Computed values

YC2 (space group C2/m), neutral vacancy on the carbon sublattice (V_C) (next to 1 C), 24-site supercell | TM | DOS near E_F (about ±0.4 eV): 0.187 states/eV per atom
ScNbPd6 (space group P4/mmm), neutral vacancy on the niobium sublattice (V_Nb), 32-site supercell | LAK | DOS near E_F (about ±0.4 eV): 0.452 states/eV per atom
CsCl-type FeAl | r²SCAN | DOS near E_F (about ±0.4 eV): 1.035 states/eV per atom | near-E_F spin polarization: -79.29 % | maximum local spin moment: 0.871 μ_B; vs expt.: ordered moment 0 μB (for Fe)
ZrTa2C3 (space group I4/mmm), neutral vacancy on the zirconium sublattice (V_Zr), 30-site supercell | r²SCAN | DOS near E_F (about ±0.4 eV): 0.246 states/eV per atom